Computed values

At the PBEsol level, BaMg3La2 in P4/mmm (-4.5% uniaxial strain along [110]) shows a V/N of 31.8 Å³/atom. According to HSE06, Sr<sub>3</sub>Fe<sub>2</sub>O<sub>5</sub> in Immm (under 2 GPa) has a V/N of 14.3 Å³/atom. According to LDA, YGa<sub>4</sub>AlAs<sub>6</sub> in P3m1 has a V/N of 23.7 Å³/atom. At the r2SCAN level, CoBi<sub>2</sub>O<sub>6</sub> in P-31m (uniaxial strain ε = +1.6% along [0001]) shows a V/N of 12.7 Å³/atom. According to HSEsol, MgYSn<sub>2</sub> in P4/mmm has a V/N of 23.8 Å³/atom. At the optB88-vdW level, CdInGaSiO6 in R3 shows a V/N of 11.2 Å³/atom. At the PBEsol level, Al7P4As2Sb in R3m shows a V/N of 22.2 Å³/atom. At the MACE-MPA-0 (machine-learned potential) level, WSi in P2<sub>1</sub>3 shows a V/N of 14.7 Å³/atom. At the PBEsol level, Cd<sub>5</sub>S<sub>3</sub>Te<sub>2</sub> in R3m shows a V/N of 28.2 Å³/atom. At the PBEsol level, SrCu<sub>2</sub>O<sub>2</sub> in I4<sub>1</sub>/amd (uniaxial strain ε = -1% along [001]) shows a V/N of 14.4 Å³/atom. Experimentally, CaCuSb (P63/mmc) has a volume of 23.29 Å³/atom (diffraction). At the HISS level, CaCuSb in P6<sub>3</sub>/mmc shows a V/N of 23.7 Å³/atom. At the BEEF-vdW level, Rh2ZnIn in P4/mmm shows a V/N of 15.6 Å³/atom. At the r2SCAN level, YCo<sub>2</sub>SiAs in Fmm2 shows a V/N of 15.1 Å³/atom. At the r2SCAN+rVV10 level, SrGe<sub>2</sub>Cl<sub>6</sub> in C2/m shows a V/N of 26.7 Å³/atom. According to r2SCAN, Al<sub>7</sub>P<sub>3</sub>As<sub>4</sub> in R3m has a V/N of 21.9 Å³/atom. At the PET-OMat-S (machine-learned potential) level, IrGe<sub>2</sub> in Pnnm shows a V/N of 17.6 Å³/atom. According to PBEsol, Ag<sub>2</sub>GaSn in P4/mmm has a V/N of 18.8 Å³/atom. At the HSE06 level, BiTeF in P6<sub>3</sub>mc (-1% (0001) biaxial strain) shows a V/N of 28.8 Å³/atom. At the MACE-MPA-0 (machine-learned potential) level, Sr<sub>2</sub>HfSe<sub>4</sub> in I4/mmm shows a V/N of 29.7 Å³/atom. At the r2SCAN level, SrPbHf<sub>2</sub>O<sub>6</sub> in Imm2 (uniaxial strain ε = +2% along [001]) shows a V/N of 13.9 Å³/atom. According to PBEsol, GaAsO3 in R3m has a V/N of 12.4 Å³/atom. At the HSE06 level, Pb<sub>2</sub>SeTe in Pmm2 (uniaxial strain ε = +2.4% along [010]) shows a V/N of 33.3 Å³/atom. In the lab, unstrained GaN (P63mc) shows a volume of 11.52 Å³/atom (diffraction). According to SOGGA11, GaN (uniaxial strain ε = +2.4% along [1-100]) has a V/N of 11.5 Å³/atom. According to MACE-MPA-0 (machine-learned potential), Ta3Ir6Cu2Au in Immm has a V/N of 15.0 Å³/atom.